Calculated properties

According to r²SCAN, the (10-1) surface of InAl3N4 (space group Cm) has a γ_surf of 1.9 J m⁻².
According to HSE06, MgSn₂Se₅ (space group P2/c) has a calculated band gap of 0.9 eV.
According to r²SCAN+rVV10, Rb₂SnBr₄ (space group Cmmm) has a rigidity modulus of 6 GPa and a Young's modulus of 15 GPa.
At the r²SCAN+U level, Cu₆Ge₅O₁₄(BO₃)F (space group P1) shows an atomic volume of 17 Å³/atom.
At the RPBE level, Sn₂SbTe (space group R3m) (remark: on (0001)) shows a potential of zero charge (RPBE) of 0.00 V and an areal double-layer capacitance Cdl from DFT-RPBE of 16.1 μF/cm².
At the r²SCAN level, Y4Be3O9 (space group R3) shows an atomic volume of 11 Å³/atom.
At the band alignment in G0W0 (on r²SCAN's bands) level, the (0001) surface of 2H epsilon-gallium selenide shows an ionization energy (G0W0) of 6.06 eV and a G0W0 electron affinity of the most stable surface of 4.16 eV. In the lab, GaSe (P-6m2) shows an ionisation energy of 5.4 eV (ultraviolet photoemission in ultrahigh vacuum). In the lab, GaSe (phase not stated) shows an electron affinity of 3.35 eV.
At the r²SCAN+D4 level, Sb(TeO3)Cl (space group Pnma) shows an atomic volume of 18 Å³/atom.